{"compound": "SnGeSTe", "space_group": "R3m", "system": "(11-20) surface plane, 6.2-Å-thick slab", "method": "DFT (PBEsol)", "surface energy γ [J/m²]": 0.42}
{"compound": "tetragonal BaO2", "space_group": "I4/mmm", "system": "Na substituting for Ba, 1 in 8", "method": "r2SCAN+D3(BJ)", "remark": "doubtful: it includes the strain energy of another functional's geometry", "ΔE_sub [eV]": 4.52}
{"compound": "CdZn2Sb2P4", "space_group": "P-42m", "system": "copper at the cadmium position, 1-in-4 replacement", "method": "DFT (r2SCAN)", "DOS near E_F (about ±0.4 eV) [states/eV per atom]": 0.233}
{"compound": "ZnO (zinc oxide)", "space_group": "P42/mnm", "system": "neutral vacancy on the oxygen sublattice, 32-atom supercell at +3% (001) epitaxial strain", "method": "HSE03", "theoretical largest eigenvalue gap in the neighborhood of the Fermi level [eV]": 2.397, "theoretical energy of the lowest unoccupied state relative to the highest occupied state [eV]": 2.397, "experiment": "undoped ZnO (P63mc): band gap = 3.2 eV (300 K)"}
{"compound": "α-GeSe", "space_group": "Pnma", "system": "ultrathin sheet, layer number N = 1", "method": "rev-vdW-DF2", "ionization energy [eV]": 4.68, "experiment": "GeSe (orthorhombic (GeS-type, Pnma)): ionisation energy = 5.47 eV (photoemission)"}
{"compound": "β-GaAlO3", "space_group": "C2/m", "system": "(100) surface plane, 17.7-Å-thick slab", "method": "DFT-LDA", "ionization energy [eV]": 7.21}
{"compound": "W2MoReS8 (tungsten molybdenum rhenium sulfide)", "space_group": "Pmm2", "system": "neutral vacancy on the tungsten sublattice (site 2 of 2), 24-atom simulation cell", "method": "PBE+D3(BJ)", "mean outward displacement of first-shell atoms from the defect site [Å]": -0.025}
{"compound": "rock-salt PbTe", "space_group": "Fm-3m", "system": "In substituting for Pb, 1 in 16", "method": "DFT (PBE)", "remark": "doubtful", "total spin moment m_s of the cell [μ_B]": 0.496, "largest local magnetic moment (spin contribution) [μ_B]": 0.084}
{"compound": "MnAu2 intermetallic", "space_group": "I4/mmm", "method": "PET-OMat-S (machine-learned potential)", "volume [Å^3/atom]": 16.9}
{"compound": "Pt3Cs2S2Se2", "space_group": "Fmm2", "system": "(110) surface plane, 5.6-Å-thick slab", "method": "DFT (PBEsol)", "theoretical E_gap [eV]": 0.30}
{"compound": "ZrMoN2", "space_group": "P-6m2", "system": "neutral Zr-on-Mo antisite, 36-atom cell", "method": "DFT (PBEsol)", "DOS near E_F (about ±0.4 eV) [states/eV per atom]": 0.248}
{"compound": "Si5C4Ge", "space_group": "Cm", "system": "neutral hydrogen interstitial, supercell size: 30 atoms, reference: pure elements", "method": "DFT (PBE)", "defect formation energy [eV]": 0.64}
{"compound": "AlSc2N3 (aluminum scandium nitride)", "space_group": "I4/mmm", "system": "(001) surface plane, 6.5-Å-thick slab", "method": "r2SCAN+rVV10", "EA [eV]": 1.95}
{"compound": "ZrNb3C4 (zirconium niobium carbide)", "space_group": "R-3m", "system": "(11-20) surface plane, 6.4-Å-thick slab", "method": "DFT (PBEsol)", "surface energy γ [J/m²]": 3.40}
{"compound": "In3GaAs4 (indium gallium arsenide)", "space_group": "P-43m", "system": "neutral arsenic-on-gallium antisite defect, 32-atom simulation cell", "method": "DFT (PBE)", "mean outward displacement of first-shell atoms from the defect site [Å]": 0.111, "maximum change in position of a host atom [Å]": 0.111}
{"compound": "VNbO4 (vanadium niobium oxide)", "space_group": "I41md", "method": "PBE+U", "largest local magnetic moment (spin contribution) [μ_B]": 1.803}
{"compound": "trigonal Te", "system": "(10-11) surface plane, 11.6-Å-thick slab", "method": "DFT-LDA", "surface energy γ [J/m²]": 0.43}
{"compound": "Hf2TiCN2", "space_group": "Imm2", "system": "(010) surface, 9.0 Å film", "method": "DFT (PBE)", "electron work function [eV]": 2.79}
{"compound": "WS2 (tungsten sulfide)", "space_group": "P63/mmc", "system": "ultrathin sheet, 3-layer stack", "method": "DFT-LDA", "theoretical E_gap [eV]": 1.06, "experiment": "WS2 (tetralayer, P63/mmc): optical gap = 1.49 eV (few layers, 4 layers, 300 K, photoluminescence)"}
{"compound": "HfZrCl8 (hafnium zirconium chloride)", "space_group": "P2", "method": "DFT (PBE)", "remark": "doubtful", "orientationally averaged effective hole mass (harmonic average) [m_e]": 2.098}
{"compound": "Sc4InN5", "space_group": "I4/mmm", "method": "DFT (PBE)", "a [Å]": 3.218, "c [Å]": 22.90, "density [g/cc]": 5.106, "average nearest-neighbor distance [Å]": 2.243, "shortest interatomic distance d_min [Å]": 2.217}
{"compound": "Ta2ZnS4 (tantalum zinc sulfide)", "space_group": "P-3m1", "system": "ultrathin sheet, layer number N = 1", "method": "PET-MAD-S 1.6 (machine-learned potential)", "remark": "doubtful: it includes the strain energy of another functional's geometry", "ΔE_f [eV per atom]": -1.02}
{"compound": "In4SeS3", "space_group": "Pm-3m", "method": "DFT (PBEsol)", "volume [Å^3/atom]": 22.6}
{"compound": "Ge2SiN4", "space_group": "Pm", "system": "neutral vacancy on the germanium sublattice (site 4 of 4), 28-atom simulation cell", "method": "DFT (PBEsol)", "largest local magnetic moment (spin contribution) [μ_B]": 0.712}
{"compound": "Sr2Pt2Cd", "space_group": "Immm", "system": "(100) surface, 9.1 Å film", "method": "DFT (r2SCAN)", "electron work function [eV]": 2.98}
{"compound": "RuPt", "space_group": "P-6m2", "system": "(11-20) surface, 8.2 Å film", "method": "r2SCAN+rVV10", "remark": "doubtful: it includes the strain energy of another functional's geometry", "surface energy γ [J/m²]": 2.81}
{"compound": "In4Ga3AlN8 (indium gallium aluminum nitride)", "space_group": "P-4", "system": "neutral vacancy on the gallium sublattice (site 2 of 2), 32-atom simulation cell", "method": "RPBE", "total spin moment m_s of the cell [μ_B]": 1.023, "largest local magnetic moment (spin contribution) [μ_B]": 0.107}
{"compound": "rhombohedral Sb", "space_group": "R-3m", "system": "(11-20) surface plane, 8.8-Å-thick slab", "method": "optB88-vdW", "remark": "doubtful: it includes the strain energy of another functional's geometry", "surface energy γ [J/m²]": 0.49}
{"compound": "CaMgSi (calcium magnesium silicide)", "space_group": "Pnma", "system": "(010) surface plane, 8.8-Å-thick slab", "method": "hybrid DFT (HSE06)", "EA [eV]": 2.76}
{"compound": "TaNbSe8 (tantalum niobium selenide)", "space_group": "P422", "method": "PET-MAD-S 1.6 (machine-learned potential)", "arithmetic mean of the Voigt and Reuss shear moduli [GPa]": 35.72, "E_Hill [GPa]": 84.17, "maximum phonon frequency at Γ (simulation cell) [cm-1]": 233.3, "mixing enthalpy with respect to P4/mcc TaSe4 and P4/mcc NbSe4 [meV per atom]": -0.956, "Poisson's ratio (Voigt–Reuss–Hill average)": 0.178, "longitudinal sound speed in the polycrystalline material [km s⁻¹]": 3.736}
{"compound": "BaCaGa4P4 (barium calcium gallium phosphide)", "space_group": "P-3m1", "method": "DFT (PBE)", "a [Å]": 3.934, "c [Å]": 17.04}
{"compound": "Cd3SSeTe", "space_group": "P3m1", "system": "Sb substituting for Te, under -1.5% of biaxial strain in the (0001) plane (on the ordered crystal's own axes), 1 in 4", "method": "DFT-LDA", "remark": "doubtful: the moment doesn't fit the electron count, so bands are partly filled on this k-mesh", "theoretical energy of the lowest unoccupied state relative to the highest occupied state [eV]": 0.000}